First-principles data

compound & symmetry & experiment & functional & remark & result \\
\hline
CuNiO2 & Cmcm & - & r²SCAN+U & - & shear modulus 66 GPa; elastic modulus 177 GPa \\
Fe2PdSn & P3m1 & - & r²SCAN & the magnetic order is undecided & maximum local magnetic moment 3.09 μ_B; saturation magnetic polarisation J_s 0.99 T; magnitude of the spin polarization at the Fermi level 31 %; lowest energy among non-FM spin configurations, referenced to FM 0.0 meV per magnetic atom \\
FeAlGe2 & P-3m1 & - & r²SCAN & the magnetic order is undecided & maximum local magnetic moment 2.54 μ_B; saturation magnetic polarisation J_s 0.06 T; magnitude of the spin polarization at the Fermi level 24 %; lowest energy among non-FM spin configurations, referenced to FM -24 meV per magnetic atom \\
Sm4EuNi3C & C2/m & - & r²SCAN & 4f moments left out; the magnetic order is undecided & maximum local magnetic moment 7.36 μ_B; saturation magnetic polarisation J_s 0.45 T; magnitude of the spin polarization at the Fermi level 14 %; lowest energy among non-FM spin configurations, referenced to FM 1 meV per magnetic atom \\
K2BaMgI6 & Cmc21 & - & diffusion Monte Carlo on cohesion (with LDA's fixed nodes) & - & cohesive energy E_coh from diffusion quantum Monte Carlo 3.02 eV atom⁻¹ \\
CaMnBeP2 & P3m1 & - & r²SCAN & - & maximum local magnetic moment 3.62 μ_B; saturation magnetic polarisation J_s 0.00 T; lowest energy among non-FM spin configurations, referenced to FM -283 meV per magnetic atom \\
cubic cadmium telluride & - & band gap 1.45 eV (cubic) & DD-RSH-CAM with spin-orbit coupling & - & theoretical E_gap 1.67 eV \\
Ba3La2V5O15 & P4/mmm & - & r²SCAN & - & formation energy -3.12 eV atom⁻¹ \\
Ag2BiGeO5 & Cc & - & r²SCAN+rVV10 & - & formation energy -1.02 eV atom⁻¹ \\
YAg3PdO4 & P-1 & - & r²SCAN & - & theoretical E_gap 0.32 eV \\
Co2MnSi(110) surface & Imm2 & - & r²SCAN & - & electron work function 4.55 eV \\
NbV2As3 & P-6m2 & - & r²SCAN & - & shear modulus 85 GPa; elastic modulus 207 GPa \\
La2Rh3C2 & Cm & - & r²SCAN & - & magnetization M 0.00 μ_B/atom \\
Zr7B8N3 & P-3m1 & - & r²SCAN & - & compression modulus 248 GPa \\
MgPdC & Pmmn & - & r²SCAN & - & magnetization M 0.00 μ_B/atom \\
HfZr2N4 & Pnma & - & r²SCAN & - & formation energy -1.82 eV atom⁻¹ \\
NiMn2O6 & Pnnm & - & r²SCAN+U & - & magnetization M 0.00 μ_B/atom \\
AgO & P21/c & band gap 1.1 eV (upper end of a quoted experimental range) & HSE & - & theoretical E_gap 1.07 eV \\
VW & Pm-3m & - & r²SCAN & - & magnetization M 0.00 μ_B/atom \\
SrSiH6 & C2/c & - & r²SCAN & - & magnetization M 0.00 μ_B/atom \\
CrRu2Rh2 & Cmcm & - & r²SCAN & - & atomic volume 13.5 A^3/atom \\
Mn3CuC & Pm-3m & - & r²SCAN & - & formation energy -0.02 eV atom⁻¹ \\
Ta2PtSn3 & P-3m1 & - & r²SCAN & - & formation energy -0.20 eV atom⁻¹ \\
Zn2GaSbN4 & Pmn21 & - & r²SCAN+rVV10 & - & formation energy -0.21 eV atom⁻¹ \\